Calculations on cubic Rh2FeGa (space group Fm-3m) with r2SCAN yield a cell volume per atom of 13.4 A^3/atom.
With PBEsol ΔSCF, scaled to measurement, we obtain for tetragonal Sr3SiO5 (space group P4/ncc) an estimated energy of the first Ce³⁺ 4f–5d absorption band of 2.97 eV.